DFT results

Task: estimate the SevenNet-0 (machine-learned potential) result for ordered Ga0.4Al0.6As in R3m, no. 160.
Answer: volume 24 Å³ per atom

Task: estimate the PBEsol result for Ru4PdNi3Si4 in Pm, no. 6.
Answer: volume 12 Å³ per atom

Experiment gives ZrSiO4 (I41/amd) a volume of 10.86 Å³/atom (diffraction).
Task: estimate the r²SCAN result for ZrSiO4 in P2.
Answer: volume 19 Å³ per atom

Q: What does rigid-ion Morse (force field) give for TiSi2O6 in C2 (+1.6% uniaxial strain along [010])?
A: The volume is 15 Å³ per atom.

Task: estimate the PBE result for W2MoTaN4 in P3m1, no. 156 (-1.2% axial strain in the [1-100] direction).
Answer: volume 10 Å³ per atom

As measured, unstrained InSb (F-43m) has a volume of 33.85 Å³/atom (diffraction).
Q: What does PET-MAD-S 1.6 (machine-learned potential) give for zinc-blende InSb in F-43m (-1% uniaxial strain along [111])?
A: The volume is 35 Å³ per atom.

Experimentally, Li (P63/mmc) has a volume of 21.34 Å³/atom (78 K, diffraction).
Task: estimate the PBE+D3 result for hexagonal close-packed Li.
Answer: volume 19 Å³ per atom

Task: estimate the MACE-MPA-0 (machine-learned potential) result for Ca2MgOsO6 in Fm-3m, no. 225.
Answer: volume 12 Å³ per atom